Formula & Symmetry & System & Functional & Remark & Result & observed \\
\hline
bronze-phase titanium dioxide & - & - & r2SCAN & doubtful: it includes the strain energy of another functional's geometry & formation energy from the elements -3.3 eV/atom & TiO2 (phase not stated): formation enthalpy = -944 kJ/mol (298 K) \\
SnSi2O6 & C2 & -0.75% biaxial strain in the (001) plane & HSE06@PBE & - & calculated bandgap 5.2 eV & - \\
MnPd$_2$ & Pnma, No. 62 & +2% biaxial strain in the (001) plane & PBEsol & - & N(E) within ~0.4 eV of E$_F$ 0.520 states/eV per atom; maximum local spin moment 3.782 μ_B; strain energy per atom 10.05 meV per atom; average of the two in-plane principal stresses (tension taken as positive) 5.513 GPa & unstrained MnPd2 (orthorhombic, Pnma): ordered moment = 4 μB (powder, for Mn, sample with 32 at% Mn, neutron diffraction) \\
rock-salt scandium nitride & - & - & SevenNet-l3i5 (machine-learned potential) & without LO-TO splitting & highest-frequency Γ mode without LO–TO splitting 303 cm-1 & ScN (Fm-3m): highest zone-centre phonon = 340.7 cm⁻¹ (film, spectroscopic ellipsometry) \\
Ba$_2$FMnO$_3$ & P4/nmm, No. 129 & - & PBE+U & - & unit-cell parameter a 3.981 Å; unit cell dimension c 14.33 Å & - \\
ordered In$_{0.2}$Ga$_{0.4}$Al$_{0.4}$P & Imm2, No. 44 & -1.2% biaxial strain in the (010) plane & HSE06 & - & calculated bandgap 2.1 eV & - \\
HfSi2O6 & C2 & - & HSE06@PBE & - & calculated bandgap 6.9 eV & - \\
BeP$_2$SSc$_2$ & P$\bar{6}$m2, No. 187 & - & PBE & - & hole eff. mass (directional harmonic avg.) 0.399 m_0 & - \\
3R-molybdenum diselenide & - & -0.75% biaxial strain in the (0001) plane & rev-vdW-DF2 & - & hole eff. mass (directional harmonic avg.) 1.003 m_0; strain energy per atom 1.533 meV per atom; average of the two in-plane principal stresses (tension taken as positive) -1.564 GPa & MoSe2 (phase not stated): hole mass = 0.75 m_e (monolayer, spin-resolved, heavier of two spin-split valence bands) \\
Ge (germanium) & - & - & LDA & - & calculated smallest valence-to-conduction band gap at the same k-point 0.301 eV & - \\
AlLa$_2$O$_6$Sc & P4/mmm, No. 123 & at 4 GPa & PBE & doubtful & hole eff. mass (directional harmonic avg.) 1.176 m_0 & - \\
Ta$_2$O$_5$ (tantalum pentoxide) & Pmmn, No. 59 & - & MACE-MPA-0+D3(BJ) (machine-learned potential) & - & formation energy from the elements -3.0 eV/atom & Ta2O5 (β, orthorhombic): formation enthalpy = -2047.3 kJ/mol \\